{"compound": "EuNiAs", "space_group": "P63/mmc", "method": "PBE+U", "largest single-site spin moment (m_max) [Bohr magnetons]": 6.710}
{"compound": "MgZn3O4", "space_group": "Pc", "method": "HSE06 hybrid DFT", "calculated band-gap energy [eV]": 3.09, "measured": "Mg0.25Zn0.75O (alloy, wurtzite, P63mc): band gap = 3.8 eV (film, 300 K, optical absorption)"}
{"compound": "InSbO4", "space_group": "P3121", "method": "MS2", "average electron effective mass [m0]": 0.33}
{"compound": "Y2GeSiO7", "space_group": "Cm", "system": "uniaxially strained by +1.5% along [001], zero transverse strain", "method": "DFT (PBE)", "energy relative to the unstrained structure [meV/atom]": 1.456, "σ (uniaxial, tension positive) [GPa]": 2.589}
{"compound": "orthorhombic ZnSiN2", "space_group": "Pna21", "system": "+0.8% biaxial strain in the (010) plane", "method": "DFT (PBEsol)", "energy relative to the unstrained structure [meV/atom]": 1.620, "direction-averaged in-plane stress σip (positive for tension) [GPa]": 3.271}
{"compound": "Cd3AlGaSnO8", "space_group": "Cm", "method": "DFT (PBE)", "lattice constant a [Å]": 18.34, "cell parameter along the b axis [Å]": 3.370, "unit cell dimension c [Å]": 5.964, "ρ_calc [g/cm3]": 6.181, "nearest-neighbor distance averaged over all atoms [Å]": 2.024, "lattice parameter β (conventional cell) [degrees]": 97.16}
{"compound": "β-SnSe", "system": "biaxially strained by +2% in the (010) plane, cell otherwise fixed", "method": "DFT-LDA", "remark": "without LO-TO splitting", "maximum zone-center phonon frequency (no LO-TO splitting) [cm⁻¹]": 169}
{"compound": "Si3GeSn2", "space_group": "Imm2", "method": "SCAN", "volume per atom [Å3/atom]": 24.8}
{"compound": "PtNi3Si4", "space_group": "R3", "method": "DFT (PBE)", "DOS within ~0.2 eV of EF [states/eV per atom]": 0.389}
{"compound": "hexagonal CsCdBr3", "system": "+1% uniaxial deformation along [0001]", "method": "r2SCAN meta-GGA", "remark": "doubtful", "direction-averaged hole mass mh (harmonic mean) [m0]": 0.963}
{"compound": "LiBiO3", "space_group": "R-3c", "system": "at 7.5 GPa", "method": "r2SCAN meta-GGA", "ΔV/V [%]": -5.202}
{"compound": "FeGe2", "space_group": "Fmmm", "system": "P = 20 GPa", "method": "DFT (PBEsol)", "net magnetization [μ_B/atom]": 0.00}
{"compound": "2H-WSe2", "system": "-1% uniaxial deformation along [1-100]", "method": "GFN1-xTB (tight binding)", "direction-averaged hole mass mh (harmonic mean) [m0]": 0.801, "energy relative to the unstrained structure [meV/atom]": 1.066, "σ (uniaxial, tension positive) [GPa]": -1.839, "measured": "WSe2 (monolayer, P63/mmc): hole mass = 0.45 m_e (monolayer, temperature dependence of Shubnikov-de Haas oscillation amplitude)"}
{"compound": "Bi2MnFeO6", "space_group": "P4/mmm", "method": "CHGNet 0.3.0 (machine-learned potential)", "remark": "without LO-TO splitting", "maximum zone-center phonon frequency (no LO-TO splitting) [cm⁻¹]": 581}
{"compound": "cubic BaSnO3", "space_group": "Pm-3m", "method": "DFT (PBE)", "Hill shear modulus [GPa]": 88.81, "VRH-averaged elastic modulus E [GPa]": 217.9, "ν_VRH": 0.227, "isotropic aggregate VP [km/s]": 6.050, "polycrystalline transverse sound velocity [km/s]": 3.595, "measured": "shear modulus = 99.9 GPa (cubic, ceramic), Young's modulus = 244 GPa (powder, ultrasonic pulse-echo), Poisson's ratio = 0.221 (polycrystal, 95% dense, ultrasonic pulse-echo), longitudinal speed of sound = 6150 m/s, or 6.15 km/s (cubic, single crystal, 298 K), transverse speed of sound = 3.814 km/s (polycrystal, 95% dense, ultrasonic pulse-echo)"}
{"compound": "CdSb", "space_group": "P4/mmm", "method": "SCAN", "remark": "doubtful", "average Fermi velocity [10⁵ m/s]": 10.40}
{"compound": "GeSe", "system": "2D form, +1.5% uniaxial strain along the shortest lattice vector", "method": "DFT (PBEsol)", "remark": "without LO-TO splitting", "maximum zone-center phonon frequency (no LO-TO splitting) [cm⁻¹]": 238}
{"compound": "CdZn7Te8", "space_group": "R3m", "system": "ε_biax = +1% in the (0001) plane", "method": "DFT (PBE)", "lattice constant a [Å]": 4.450, "unit cell dimension c [Å]": 86.06, "ρ_calc [g/cm3]": 5.369, "nearest-neighbor distance averaged over all atoms [Å]": 2.687, "shortest Te–neighbor distance in the first coordination shell [Å]": 2.670, "maximum first-shell Te–neighbour separation r_max [Å]": 2.848}
{"compound": "B2 AlCo", "method": "DFT (PBE)", "ρ_calc [g/cm3]": 6.157, "nearest-neighbor distance averaged over all atoms [Å]": 2.469, "lattice constant a [Å]": 2.851, "average nearest-neighbor distance at the 8-coordinate Al site [Å]": 2.469, "measured": "density = 6.14 g/cm³ (B2, from lattice parameters), a = 2.855 Å (CsCl type)"}
{"compound": "NiAs-type TiSb", "method": "DFT (PBE)", "lattice constant a [Å]": 4.051, "unit cell dimension c [Å]": 6.247, "ρ_calc [g/cm3]": 6.345, "nearest-neighbor distance averaged over all atoms [Å]": 2.812, "measured": "a = 4.115, c = 6.264 Å (B8_1)"}
{"compound": "CsKBr2", "space_group": "P-3m1", "method": "DFT (PBEsol)", "lowest optical-branch frequency at the BZ center (negative for an imaginary mode) [cm⁻¹]": 53.39, "direction-averaged optical dielectric constant": 2.667}
{"compound": "Li2SrSnS4", "space_group": "I-42m", "method": "CHGNet 0.3.0 (machine-learned potential)", "volume per atom [Å3/atom]": 22.6, "measured": "volume = 21.94 Å³/atom (296 K, diffraction)"}
{"compound": "Nb3V3Sn2", "space_group": "R32", "system": "ε_biax = -0.8% in the (0001) plane", "method": "DFT-LDA", "volume per atom [Å3/atom]": 16.1}
{"compound": "Mg2GeCo3O6", "space_group": "P3m1", "method": "DFT (PBE)", "DOS within ~0.4 eV of EF [states/eV per atom]": 0.667, "spin polarisation of the electronic states near the Fermi level [%]": -89.90, "largest single-site spin moment (m_max) [Bohr magnetons]": 2.591}